Calculated properties

YCu₂Al (No. 166) was studied in SCAN, where its volume per atom equals 17 Å3/atom.

AuIn₃As₂Te₂ (No. 115) (at 4 GPa) was studied in PBEsol+D4, where its volume per atom equals 28 Å3/atom.

Within DFT (r2SCAN), CoNiW2Sb4 (P-3m1) is found to have a volume per atom of 19 Å3/atom.

Within CHGNet 0.3.0 (machine-learned potential), wurtzite CdTe (P63mc) (-0.5% uniaxial strain along [0001]) is found to have a volume per atom of 37 Å3/atom. Experimentally, unstrained CdTe (F-43m) has a volume of 34.01 Å³/atom (diffraction).